{"formula": "tantalum disulphide", "case": "sheet, -1.6% in-plane biaxial strain", "xc": "r2SCAN", "density of states within about 0.2 eV of the Fermi level [states/eV per atom]": 0.710, "energy relative to the unstrained cell [meV/atom]": 9.580, "mean in-plane stress, positive in tension [N/m]": -2.895}
{"formula": "niobium(IV) selenide", "case": "sheet, -1.5% in-plane biaxial strain", "xc": "r2SCAN", "work function [eV]": 5.7}
{"formula": "TiPtSi", "sg": "F-43m", "case": "under biaxial strain of -2.4% in the (001) plane", "xc": "PW91", "volume [Å³ per atom]": 17}
{"formula": "PbSi3C", "sg": "C2/m", "case": "pressure: 4 GPa", "xc": "LDA", "volume [Å³ per atom]": 16}
{"formula": "iron monoarsenide", "sg": "Fm-3m", "measured": "FeAs (Pnma): density = 7.83 g/cm³", "xc": "PBEsol", "remark": "not the ground state", "density [g/cm³]": 7.483, "mean distance to the nearest neighbour [Å]": 2.439, "lattice constant a [Å]": 4.878, "shortest distance from Fe to another atom [Å]": 2.439}
{"formula": "ordered Al0.625In0.125Ga0.25Sb0.25As0.75", "sg": "Pm", "case": "-2% [010] uniaxial strain", "xc": "PBE", "hole mass (harmonic mean over directions) [m_e]": 0.279}
{"formula": "ordered AgAl0.5Ga0.5Se2", "sg": "Aem2", "xc": "PBE+D3(BJ)", "remark": "doubtful: it includes the strain energy of another functional's geometry", "energy relative to the I-4 order [meV/atom]": 51.28}
{"formula": "NbBi", "sg": "I41md", "case": "under biaxial strain of -1.6% in the (001) plane", "xc": "LDA", "energy relative to the unstrained cell [meV/atom]": 7.052, "mean in-plane stress, positive in tension [GPa]": -2.738}
{"formula": "Mg3ReH7", "sg": "P63/mmc", "xc": "PBEsol", "energy of formation [eV per atom]": -0.3}
{"formula": "TaNb2P3", "sg": "Immm", "xc": "PBEsol", "volume [Å³ per atom]": 16}
{"formula": "trigonal Te", "sg": "P3121", "case": "+2% uniaxial strain along [1-100]", "measured": "unstrained Te (P3221): highest zone-centre phonon = 141 cm⁻¹ (Raman at room temperature)", "xc": "PBE+D3(BJ)", "remark": "without LO-TO splitting", "top optical phonon [cm⁻¹]": 128}
{"formula": "ordered Hf1.5Zr0.5N", "sg": "Amm2", "xc": "TPSS", "density of states within about 0.2 eV of the Fermi level [states/eV per atom]": 0.424}